According to DFT (PBEsol), MnP-type NiSi (space group Pnma) has a magnetic moment of 0.00 μ_B/atom.
According to r2SCAN meta-GGA, Sc₂TiN₃ (space group I4/mmm) has a magnetic moment of 0.00 μ_B/atom.
At the r2SCAN meta-GGA level, Sr₄Zn₃Si₅ (space group P6₃/mmc) shows a magnetic moment of 0.00 μ_B/atom.
According to r2SCAN+D4, Cd4O3(OH)2 (space group P-3m1) has a magnetic moment of 0.00 μ_B/atom.
According to r2SCAN+rVV10, Sr₃Zn₂P₄ (space group C2/m) has a magnetic moment of 0.00 μ_B/atom.
At the r2SCAN+U level, alpha-Fe₂O(PO₄) shows a magnetic moment of 0.00 μ_B/atom.
According to r2SCAN meta-GGA, Y₃Sc₂Ga₃O₁₂ garnet has a magnetic moment of 0.00 μ_B/atom.
At the r2SCAN meta-GGA level, Sc2SnSe (space group R-3m) shows a magnetic moment of 0.00 μ_B/atom.
According to r2SCAN meta-GGA, NiTi₆N₄ (space group Cmcm) has a magnetic moment of 0.00 μ_B/atom.
According to r2SCAN meta-GGA, Fe₈Zn (space group I4/mmm) has a magnetic moment of 2.34 μ_B/atom.
According to optB86b-vdW, Y₃Mg₂Ru (space group Cmmm) has a magnetic moment of 0.00 μ_B/atom.
At the r2SCAN meta-GGA level, HfZn₂Ga (space group P4/mmm) shows a magnetic moment of 0.00 μ_B/atom.
According to HSE06+D3, WSe₂ (space group R3m) has a magnetic moment of 0.00 μ_B/atom.
At the r2SCAN meta-GGA level, Fe₅Pd (space group Cmmm) shows a magnetic moment of 2.43 μ_B/atom.
At the r2SCAN+rVV10 level, PrInTe2 (space group R-3m) (remark: 4f moments left out) shows a magnetic moment of 0.00 μ_B/atom.
According to r2SCAN+rVV10, Sc3PbB (space group Pm-3m) has a magnetic moment of 0.00 μ_B/atom.
In experiments on ScFe2 (P63/mmc), the net moment is 0.773 μB/atom (at 4 K, from magnetisation isotherms, on a powder). At the r2SCAN meta-GGA level, hexagonal Laves phase ScFe₂ (space group P6₃/mmc) shows a magnetic moment of 1.14 μ_B/atom.
At the r2SCAN+rVV10 level, Cu₂Sb (space group P4/nmm) shows a magnetic moment of 0.00 μ_B/atom.
According to HSE06 hybrid DFT, chalcopyrite AgGaSe₂ (space group I4̄2d) has a magnetic moment of 0.00 μ_B/atom.
At the r2SCANh level, CuInTeS (space group I212121) shows a magnetic moment of 0.00 μ_B/atom.
At the r2SCAN+rVV10 level, BaGa₃Sn (space group I4mm) shows a magnetic moment of 0.00 μ_B/atom.
According to r2SCAN meta-GGA, PtCdBi (space group F4̄3m) has a magnetic moment of 0.00 μ_B/atom.
At the r2SCAN+rVV10 level, SrCaZn₃ (space group Cmcm) shows a magnetic moment of 0.00 μ_B/atom.
At the r2SCAN meta-GGA level, Co₇Al₃ (space group C2/m) shows a magnetic moment of 1.06 μ_B/atom.
According to r2SCAN meta-GGA, Ta₃O₇F (space group Cmm2) has a magnetic moment of 0.00 μ_B/atom.
According to r2SCAN meta-GGA, TaNbW (space group Fmm2) has a magnetic moment of 0.00 μ_B/atom.
At the r2SCAN meta-GGA level, Y₂SbTe (space group P4/mmm) shows a magnetic moment of 0.00 μ_B/atom.
According to r2SCAN meta-GGA, MgHgSe2 (space group I-42d) has a magnetic moment of 0.00 μ_B/atom.
According to r2SCAN+rVV10, KSn(SO4)F (space group P-1) has a magnetic moment of 0.00 μ_B/atom.
According to HSE06+D3, chalcopyrite CdGeP₂ (space group I4̄2d) has a magnetic moment of 0.00 μ_B/atom.
According to r2SCAN meta-GGA, VMn₂Ge₃ (space group Cmmm) has a magnetic moment of 0.57 μ_B/atom.
At the r2SCAN+rVV10 level, Cs₃Ag₃P₂ (space group R3̄m) shows a magnetic moment of 0.00 μ_B/atom.